Calculated properties

rhombohedral PtSn3S8 (R-3m), (0001) in-plane biaxial strain of -0.8%; vdW-DF (remark: without LO-TO splitting); highest optical phonon frequency at Γ: 311 cm⁻¹
Sc5AlN6 (P2/m), -3% uniaxial strain along [001]; GGA-PBEsol; energy relative to the unstrained structure: 12.63 meV/atom; stress along the uniaxial loading direction (positive for tension): -12.32 GPa
monoclinic SnPdCu2 (P21/m); r²SCAN; mean atomic volume: 14.8 A^3/atom
MgSnN2 (R3m); PW91; C44: 43.82 GPa; Poisson's ratio ν_H in the Hill approximation: 0.289; longitudinal acoustic velocity (polycrystalline average): 6.082 km s⁻¹; speed of sound (shear waves, polycrystal): 3.314 km s⁻¹; Debye characteristic temperature from elastic data: 447.3 K
monoclinic NbVAs2Cl2 (P2/m); SevenNet-l3i5 (machine-learned potential); E_f: -0.64 eV atom⁻¹
orthorhombic Sc4YN5 (Immm), (001) in-plane biaxial strain of -1.6%; r²SCAN; maximum first-shell Sc–neighbour separation r_max: 2.328 Å; strain perpendicular to the (001) plane: 0.780 %
La2ScTiO6 (P4/mmm); MACE-MPA-0 (machine-learned potential) (remark: without LO-TO splitting); highest optical phonon frequency at Γ: 673 cm⁻¹
monoclinic Al2Bi5LaO12 (Cm); r²SCAN; mean distance d_avg of the 7 nearest atoms from the Bi site: 2.502 Å
AgAl (P63/mmc); GGA-PBE; N(E) within ~0.2 eV of E_F: 0.324 states/eV per atom; average electron speed at the Fermi level: 8.978 10⁵ m/s
orthorhombic ZrHfSi2O8 (Amm2); r²SCAN; D_calc: 5.642 g cm⁻³; mean NN distance: 1.854 Å; cell length a: 3.606 Å; unit-cell parameter b: 6.001 Å; unit-cell parameter c: 12.35 Å; mean distance d_avg of the 4 nearest atoms from the Si site: 1.801 Å
CuInSb (I4mm); DFT-LDA; mean atomic volume: 20.5 A^3/atom
trigonal TaCrHfN3 (P3m1), in the HfTiTaN3 lattice; DFT-LDA; net magnetic moment μ: 0.34 μ_B/atom
ZrMoS5 (Pm), at 4 GPa; DFT-LDA; theoretical bandgap energy: 0.00 eV
zinc-blende InP; HSE06@PBE; theoretical bandgap energy: 1.09 eV; vs measured: band gap = 1.35 eV (300 K)
orthorhombic Mo2WTaSe8 (Pmm2), (010) in-plane biaxial strain of +2%; PBE+D3(BJ); energy relative to the unstrained structure: 10.28 meV/atom; ⟨σ_∥⟩ (tension positive): 4.052 GPa
tetragonal GeSi9 (I-4), in the SnSi9 lattice; GGA-PBEsol; direction-averaged hole mass m_h (harmonic mean): 0.198 m0
orthorhombic Zr2CaPbO6 (Cmmm); HSEsol; theoretical bandgap energy: 4.09 eV
rhombohedral GeSe; rev-vdW-DF2; E_f: -0.26 eV atom⁻¹; vs measured: GeSe (Pnma): formation enthalpy = -50.3 kJ/mol (298.15 K, fluorine combustion calorimetry)
hexagonal ZnMn2Rb3F9 (P63/mmc); PBE+U; net magnetic moment μ: 0.00 μ_B/atom
monoclinic In4BP5 (Cm); PBE+D3(BJ); average electron effective mass: 0.31 m0
trigonal AlGaScN3 (P3m1); GGA-PBE; mean atomic volume: 12.3 A^3/atom
monoclinic AlGaSb2 (Cm), +1.6% axial strain along [001] at fixed cross-section; PBE0@PBE; theoretical bandgap energy: 1.54 eV
B2PN, free-standing 2D crystal; HSE03; theoretical bandgap energy: 2.49 eV
Cs2FeGaS4 (C2), -3% biaxial strain in the (001) plane; r²SCAN; largest on-site spin moment: 3.618 μB
B2 MgAu (Pm-3m); GGA-PBEsol; compression modulus: 93 GPa
marcasite-type RuSb2 (Pnnm); PET-OMat-S+D3(BJ) (machine-learned potential) (remark: without LO-TO splitting); highest optical phonon frequency at Γ: 254 cm⁻¹
zinc-blende CdS (F-43m); PET-OMat-S (machine-learned potential) (remark: without LO-TO splitting); highest optical phonon frequency at Γ: 217 cm⁻¹; vs measured: CdS (F-43m): highest zone-centre phonon = 246 cm⁻¹ (film, 4.1 nm, 100 K, in situ resonant Raman)
Sr2TiSnO6 (I4/m); GGA-PBEsol (remark: doubtful: it includes the strain energy of another functional's geometry); E_f: -2.81 eV atom⁻¹
trigonal CrNbCN (P3m1), (11-20) in-plane biaxial strain of +2%; GGA-PBE; strain perpendicular to the (11-20) plane: -1.249 %
Al3P2As (P-3m1), +1% biaxial strain in the (0001) plane; GFN1-xTB (tight binding); mean atomic volume: 17.2 A^3/atom
hexagonal BeNaSb (P63/mmc), (0001) in-plane biaxial strain of -0.8%; GGA-PBEsol (remark: without LO-TO splitting); highest optical phonon frequency at Γ: 552 cm⁻¹
hexagonal WSeTe (P-6m2); r2SCAN+rVV10 (remark: doubtful: it includes the strain energy of another functional's geometry); E_f: -0.29 eV atom⁻¹